α-PbO2-type SnO2 (Pbcn), (001) surface plane, 10.5 Å thick
functional: PBE
computed band gap: 0.7 eV
expt.: SnO2 (Pbcn): band gap 3.74 eV (film, optical transmission)

chalcopyrite BeSnAs2 (I-42d), (110) surface, 7.9 Å film
functional: r2SCAN
computed smallest direct gap: 1.129 eV

Cu5Al intermetallic (P2/m), (001) surface plane, 19.0 Å thick
functional: PBEsol
work function: 4.9 eV

Sn2GeSi (P3m1)
functional: r2SCAN+D3(BJ)
formation energy: 0.1 eV/atom

hexagonal GaS
functional: PBE0
computed widest gap near the Fermi level: 3.060 eV
computed gap between filled and empty levels: 3.060 eV
expt.: band gap 2.53 eV

MnFeNi intermetallic (P3m1), (11-20) surface plane, 4.9 Å thick
functional: MACE-MPA-0 (machine-learned potential)
surface energy: 2.4 J/m2

ordered In0.8Ga0.2As (Cm), neutral missing In atom (V(In)) (site 2 of 4), 30-atom simulation cell
functional: SCAN
computed gap between filled and empty levels: 0.000 eV

beta-FeB (Pnma)
functional: MACE-MPA-0 (machine-learned potential)
volume: 8 Å³/atom
expt.: volume 8.23 Å³/atom (300 K, diffraction)